DFT results

compound  symmetry  functional  remark  formation energy from the elements [eV per atom]  experiment
PdSi  P2₁3, cubic  WC  doubtful: it includes the strain energy of another functional's geometry  -0.4  PdSi (Pnma): formation enthalpy = -54 kJ/mol
MoTaO₄  P4̄2₁m, tetragonal  DFT (PBE)  -  -2.3  -
NbAs₂  C2/m, monoclinic  DFT (PBEsol)  -  -0.6  -
SnGe₂Se₂Te  P3m1, trigonal  DFT (PBEsol)  doubtful: it includes the strain energy of another functional's geometry  -0.2  -
Pt₃NiSiGe₃  Pm, monoclinic  r²SCAN+rVV10  -  -0.5  -
PtSTe  P3m1, trigonal  PET-MAD-S 1.6 (machine-learned potential)  doubtful: it includes the strain energy of another functional's geometry  -0.4  -
SnMoSe₂S₂  Pm, monoclinic  MACE-MPA-0 (machine-learned potential)  doubtful: it includes the strain energy of another functional's geometry  -0.4  -
YLu₃O₆  R3, rhombohedral  DFT (PBE)  doubtful: it includes the strain energy of another functional's geometry  -3.5  -
InAlPAs  Pmm2, orthorhombic  PET-OMat-S (machine-learned potential)  -  -0.4  -
Ti₃NiSi₄  Pm, monoclinic  MS2  doubtful: it includes the strain energy of another functional's geometry  -0.4  -
SnPt₂SSe₅  Cm, monoclinic  PBE+D3(BJ)  -  -0.4  -
h-BN-type MgO  -  rSCAN  doubtful: it includes the strain energy of another functional's geometry  -3.0  MgO (Fm-3m): formation enthalpy = -601.6 kJ/mol, or -3.118 eV/atom (298 K, microcrystal)
Sn₃SiGeC₃  P3m1, trigonal  vdW-DF2  doubtful: it includes the strain energy of another functional's geometry  0.6  -
BiSbSTe₂  Pm, monoclinic  PET-OMat-S (machine-learned potential)  -  -0.2  -
SrCaW₂O₈  I4̄, tetragonal  DFT (PBE)  -  -2.6  -
ZrNb₂CN₂  I4/mmm, tetragonal  MACE-MPA-0 (machine-learned potential)  -  -1.0  -
NiW  P4/mmm, tetragonal  DFT (PBEsol)  -  0.0  -
YLuSc2O6  R3  LAK  doubtful: it includes the strain energy of another functional's geometry  -3.8  -
Al₂In₂Sb₃As  Cmm2, orthorhombic  DFT (PBE)  -  -0.2  -
RbNiCl3  P63/mmc  r2SCAN meta-GGA  -  -1.6  -
ScInGeSiO₇  P1, triclinic  DFT (PBE)  doubtful: it includes the strain energy of another functional's geometry  -2.4  -
KPbP  Imma  WC  doubtful: it includes the strain energy of another functional's geometry  -0.1  -
AuCuSn₂  R3, rhombohedral  DFT-LDA  doubtful: it includes the strain energy of another functional's geometry  -0.1  -
hexagonal CdTe  -  PET-MAD-S 1.6 (machine-learned potential)  -  -0.6  CdTe (F-43m): formation enthalpy = -93 kJ/mol (298 K, thermochemical tables)